{"formula": "intermetallic CuCo₂Sn₂", "sg": "#51", "case": "ε_biax = -0.8% in the (100) plane", "xc": "PBEsol", "density of electronic states g(E) within roughly 0.2 eV on either side of the Fermi level [states/eV per atom]": 0.656, "spin polarisation near the Fermi level [%]": -17.24, "largest local spin magnetic moment μ_spin [μB]": 0.358, "strain energy E_s [meV per atom]": 2.006, "average in-plane stress (σ_xx + σ_yy)/2 (tensile > 0) [GPa]": -2.490}
{"formula": "MgY2HfO6", "sg": "R3", "xc": "SevenNet-l3i5 (machine-learned potential)", "second-order elastic constant C44 [GPa]": 63.34, "Poisson's ratio (Voigt–Reuss–Hill average)": 0.285, "longitudinal wave speed c_L in a polycrystal [km/s]": 5.949, "transverse wave speed c_T in a polycrystalline solid [km/s]": 3.263, "Debye temperature derived from elastic moduli [K]": 460.0}
{"formula": "C4 Si3", "sg": "#12", "case": "sheared by +3% between the [100] and [010] axes", "xc": "PBEsol", "electron effective mass m* [m0]": 0.38}
{"formula": "intermetallic U₂Nb", "sg": "#191", "xc": "SCAN", "density of electronic states g(E) within roughly 0.2 eV on either side of the Fermi level [states/eV per atom]": 1.538, "mean magnitude of the group velocity on the Fermi surface [10⁵ m/s]": 2.247}
{"formula": "GaInPAs", "sg": "P2221", "xc": "HSE06", "theoretical density [g/cm^3]": 4.982, "nearest-neighbor distance averaged over all atoms [Å]": 2.460}
{"formula": "molybdenum phosphide Mo₃P₂", "sg": "#127", "xc": "PBEsol", "remark": "without LO-TO splitting", "highest Γ-point phonon frequency [1/cm]": 419}
{"formula": "Pd2TeSeS2", "sg": "P1", "case": "-1% biaxial strain in the (001) plane", "xc": "r2SCAN", "distance from Te to its farthest first-shell neighbor [Å]": 2.583, "strain perpendicular to the (001) plane [%]": 1.907}
{"formula": "magnesium zirconium lead oxide Mg₂ZrPbO₆", "sg": "#146", "case": "ε_biax = +1% in the (0001) plane", "xc": "HSE06", "calculated bandgap [eV]": 3.88}
{"formula": "WPtNi6", "sg": "P4/mmm", "xc": "AM05", "remark": "doubtful: it includes the strain energy of another functional's geometry", "formation energy from the elements [eV per atom]": -0.10}
{"formula": "intermetallic IrAg₇", "sg": "#225", "xc": "LDA (VWN)", "density of electronic states g(E) within roughly 0.2 eV on either side of the Fermi level [states/eV per atom]": 0.416}
{"formula": "As1 Nb9 O25", "sg": "#85", "case": "-1.5% [110] uniaxial strain", "xc": "HSE06", "remark": "doubtful", "electron effective mass m* [m0]": 1.01}
{"formula": "sodium aluminum sulfide NaAlS₂", "sg": "#164", "xc": "PBEsol+D3(BJ)", "bulk modulus B_0 [GPa]": 68}
{"formula": "cesium thallium tantalum selenide CsTl₂TaSe₄", "sg": "#121", "xc": "GAM", "hole conductivity effective mass (directional harmonic mean) [m0]": 1.293, "second-order elastic constant C11 [GPa]": 38.46, "second-order elastic constant C12 [GPa]": 6.22, "second-order elastic constant C13 [GPa]": 5.94, "second-order elastic constant C33 [GPa]": 23.76}
{"formula": "Mg2 O6 Si1 Zr1", "sg": "#146", "xc": "MACE-MPA-0 (machine-learned potential)", "remark": "without LO-TO splitting", "highest Γ-point phonon frequency [1/cm]": 751}
{"formula": "intermetallic NbAg₂", "sg": "#191", "case": "sheared by +2.25% between the [0001] and [11̄00] axes", "xc": "PBEsol+DMFT", "calculated bandgap [eV]": 0.00}
{"formula": "C₄H₄O₂", "sg": "#4", "xc": "mTASK", "electron effective mass m* [m0]": 2.44}
{"formula": "Pb2ScTaO6", "sg": "Pmm2", "case": "on the lattice of Pb2FeTaO6", "xc": "r2SCAN", "nearest-neighbor distance averaged over all atoms [Å]": 2.039, "avg. NN distance at the Sc site (6 neighbors) [Å]": 2.059}
{"formula": "intermetallic Ti₃Ga₂", "sg": "#127", "xc": "HSE03", "calculated bandgap [eV]": 0.00}
{"formula": "titanium molybdenum tantalum silicide TiMo₂TaSi₄", "sg": "#25", "case": "ε_biax = +1.2% in the (100) plane", "xc": "SevenNet-0 (machine-learned potential)", "mean atomic volume [A^3/atom]": 15.5}
{"formula": "CdHgZn3Se5", "sg": "R3m", "xc": "LDA", "mean atomic volume [A^3/atom]": 24.4}
{"formula": "Ba4Ni", "sg": "Pm-3m", "xc": "r2SCAN", "formation energy from the elements [eV per atom]": 0.07}
{"formula": "Pb3 Se2 Sn1 Te2", "sg": "#99", "xc": "PBEsol", "mean atomic volume [A^3/atom]": 30.5}
{"formula": "HfGe2", "sg": "Cmcm", "experimental value": "volume 18.03 Å³/atom (diffraction)", "xc": "PBEsol", "mean atomic volume [A^3/atom]": 17.4}
{"formula": "Ni2AgCu5", "sg": "C2/m", "xc": "PBEsol", "density of electronic states g(E) within roughly 0.2 eV on either side of the Fermi level [states/eV per atom]": 0.553, "spin polarisation near the Fermi level [%]": -5.53, "largest local spin magnetic moment μ_spin [μB]": 0.099}
{"formula": "intermetallic Ba₃Ag₃AuIn₂", "sg": "#8", "case": "ε_biax = -1% in the (100) plane", "xc": "r2SCAN", "density of electronic states g(E) within roughly 0.2 eV on either side of the Fermi level [states/eV per atom]": 0.651, "strain energy E_s [meV per atom]": 1.279, "average in-plane stress (σ_xx + σ_yy)/2 (tensile > 0) [GPa]": -0.588}
{"formula": "Au2 Cl1 F3", "sg": "#2", "xc": "r²SCAN+D3(BJ)", "remark": "doubtful", "electron effective mass m* [m0]": 1.01}
{"formula": "3R-molybdenum disulfide", "sg": "#160", "case": "sheared by +2.25% between the [112̄0] and [0001] axes", "experimental value": "MoS2 (P63/mmc): electron mass 0.85 m_e (approximate, electron-doped surface layer, density of order 1e13 cm-2, ARPES)", "xc": "TASK", "remark": "doubtful", "electron effective mass m* [m0]": 0.63}
{"formula": "As1 Be2 N3", "sg": "#36", "xc": "HSE06", "calculated bandgap [eV]": 5.13}
{"formula": "Br1 H1 O1 Sr1", "sg": "#186", "case": "same cell size and shape as SrHOCl", "xc": "mBEEF", "calculated minimum vertical band gap [eV]": 6.035}
{"formula": "CrSe", "sg": "P63/mmc", "xc": "PBEsol", "formation energy from the elements [eV per atom]": -0.24}
{"formula": "intermetallic ZrFe₂Sn", "sg": "#225", "xc": "WC", "longitudinal wave speed c_L in a polycrystal [km/s]": 6.027, "transverse wave speed c_T in a polycrystalline solid [km/s]": 3.410, "Debye temperature derived from elastic moduli [K]": 461.5}
{"formula": "lead cadmium tin sulfide Pb₃Cd₂Sn₃S₈", "sg": "#8", "xc": "PBEsol", "unit-cell parameter a [Å]": 26.42, "unit-cell parameter b [Å]": 4.054, "lattice constant c [Å]": 7.026, "theoretical density [g/cm^3]": 6.465, "nearest-neighbor distance averaged over all atoms [Å]": 2.823, "angle between the a and c axes of the conventional cell [degrees]": 95.12}